Calculated properties

## KAg3Se2 (C2/m)
HSE06 results
calculated lowest direct bandgap: 1.24 eV

## Ba3SeCl4 (I4/mcm, no. 140)
PBE results
formation energy: -2.38 eV atom⁻¹

## PmRu2P2 (I4/mmm, no. 139)
r²SCAN results
remark: 4f levels left out
calculated bandgap: 0.00 eV

## Ca4Fe6O13 (I-43m, no. 217)
r²SCAN+U results
crystal density: 3.13 g cm⁻³
formation energy with respect to competing phases: 96 meV per atom

## Cs2KBi (P63/mmc)
HSE06 results
calculated bandgap: 0.49 eV

## Na3ZnO(PO4) (Pna21, no. 33)
HSE06 results
volume per atom: 13.2 Å³ per atom

## Na2S (sodium monosulfide) (C2/c, no. 15)
r²SCAN results
volume per atom: 22.8 Å³ per atom
measured: Na2S (Fm-3m): volume 23.39 Å³/atom (diffraction)

## Zn3MoN4 (I-42m, no. 121)
HSE06 results
calculated bandgap: 2.81 eV

## K2S2O7 (potassium pyrosulphate) (Imm2, no. 44)
HSE06 results
calculated bandgap: 6.92 eV

## BaGa2SiTe6 (P1, no. 1)
r²SCAN+rVV10 results
net spin moment: 0.00 μB per atom

## Zn2B2O5 (C2/c)
r²SCAN results
formation energy: -2.16 eV atom⁻¹

## MgGa2SiN4 (Pc)
PBE results
net spin moment: 0.00 μB per atom

## Rb3Fe2Cl8 (Amm2, no. 38)
r²SCAN+U+rVV10 results
formation energy: -1.65 eV atom⁻¹

## Li3PS4 (lithium tetrathiophosphate) (Pmn21, no. 31)
r²SCAN results
volume per atom: 19.7 Å³ per atom

## Co4I3Br3Cl2 (P2, no. 3)
a study of an altermagnet's splitting in HSE06 (with r²SCAN+U+rVV10's k-mesh correction) results
remark: from a coarse k-mesh
average altermagnetic splitting ⟨ΔE⟩ from HSE06: 0.052 eV

## Tl3NbS4 (I-43m, no. 217)
HSEsol results
net spin moment: 0.00 μB per atom

## CaYAs (Pnma, no. 62), spin polarisation off
PBE results
volume per atom: 27.3 Å³ per atom

## A15 Ta3Au
PBE results
crystal density: 17.08 g cm⁻³
formation energy with respect to competing phases: 50 meV per atom
cohesive energy per atom: 6.91 eV atom⁻¹
D(E_F): 1.86 per eV per atom

## K2Al2As2O7 (P-3m1, no. 164)
r²SCAN+rVV10 results
modulus of rigidity: 30 GPa
Young modulus: 78 GPa

## Sr3Lu2O5Br2 (I4/mmm, no. 139)
HSE06 results
formation energy: -3.00 eV atom⁻¹

## Ti3Al (trititanium aluminide) (Fm-3m, no. 225)
r²SCAN results
maximum on-site magnetic moment: 1.37 μ_B
μ_0M: 0.42 T
abs(P(E_F)): 39 %
ferromagnetic stabilization energy relative to the lowest competing magnetic order: 60 meV per magnetic atom

## RbHP2O6 (Cc, no. 9)
r²SCAN results
net spin moment: 0.00 μB per atom

## Zr2Ta2Os7Ga3 (R-3m)
r²SCAN results
bulk modulus: 259 GPa

## C15 PrPt2
r²SCAN results
crystal density: 14.96 g cm⁻³
formation energy with respect to competing phases: -53 meV per atom
D(E_F): 0.26 per eV per atom

## Zr3Co (Cmcm, no. 63)
PBE results
formation energy: -0.22 eV atom⁻¹

## K2BaPtSe5 (P21/m, no. 11), spin polarisation off
r²SCAN+rVV10 results
formation energy: -1.12 eV atom⁻¹

## LaPtSb (P63mc, no. 186)
r²SCAN results
formation energy: -1.34 eV atom⁻¹

## beta-tridymite-type beryllium difluoride
PBE results
formation energy: -3.25 eV atom⁻¹
measured: BeF2 (quartz type, P3121): formation enthalpy -1026.8 kJ/mol, or -3.5474 eV/atom (298 K)

## NaBS2O8 (P2/c, no. 13)
r²SCAN+rVV10 results
bulk modulus: 37 GPa

## Ba3MgRe2O9 (P-3m1, no. 164)
r²SCAN results
maximum on-site magnetic moment: 0.69 μ_B
μ_0M: 0.00 T
ferromagnetic stabilization energy relative to the lowest competing magnetic order: -67 meV per magnetic atom

## FeOF (iron(III) oxyfluoride) (Pmn21, no. 31), start: r²SCAN
DFT (r²SCAN) results
r²SCAN bandgap before the G₀W₀ correction: 1.82 eV

## Li6Cd3As4 (R3m)
r²SCAN results
crystal density: 4.64 g cm⁻³
cohesive energy per atom: 2.51 eV atom⁻¹